We ran GW (G0W0 from PBE) on Ba2BeN2 (space group I4/mmm, No. 139) (-0.75% uniaxial strain along [100]) and found that its computed smallest direct gap is 1.662 eV.
When Pb4Zn2SeTe5 (space group P3m1) is calculated with TASK (remark: doubtful: the gap is so narrow that the bands may be crossed or inverted), the computed smallest direct gap is 1.366 eV.
When hexagonal trilithium antimonide is calculated with HSE06, the computed smallest direct gap is 2.473 eV. Measurements on Li3Sb (Fm-3m) find a smallest direct gap of 3.1 eV (film, optical).
When thorium nitride bromide (ThNBr) (space group P4/nmm, No. 129) (-0.5% biaxial strain in the (001) plane) is calculated with HSE06 (remark: doubtful: it relaxed to a cell whose proportions differ from the given one's by over 8%), the computed smallest direct gap is 4.193 eV, the elastic strain energy is 0.641 meV/atom and the average of the two in-plane principal stresses (tension taken as positive) is -0.860 GPa.